Computed values

crystal & space group & functional & enthalpy of formation [eV atom⁻¹] & measured \\
\hline
Zn₄N₂ICl & No. 4 & PBE & -0.35 & - \\
ThOF₂ & No. 6 & r2SCAN & -4.28 & ThOF2 (phase not stated): formation enthalpy -401 kcal/mol, or -4.35 eV/atom (298 K) \\
CsKPt & No. 62 & r2SCAN & -0.10 & - \\
BaMgAs & No. 139 & r2SCAN & -0.95 & - \\
YAu2Ga2 & I4/mmm & r2SCAN & -0.64 & - \\
GaAsO₄ & No. 113 & r2SCAN+rVV10 & -1.69 & GaAsO4 (P3121): formation enthalpy -240.6 kcal/mol (298 K) \\
PdSiS & No. 29 & r2SCAN & -0.57 & - \\
kesterite Cu₂ZnSnS₄ & - & HSE06 & -0.59 & formation enthalpy -467.6 kJ/mol \\
Li₄H(NH₂)₃ & No. 25 & HSE06 & -0.48 & - \\
CsFeMo₂O₈ & No. 12 & r2SCAN+U & -2.00 & - \\
SiC & Pbam & PBE & -0.15 & SiC (phase not stated): formation enthalpy -65.3 kJ/mol (298 K) \\
LiTbS₂ & No. 166 & r2SCAN+rVV10 & -2.14 & - \\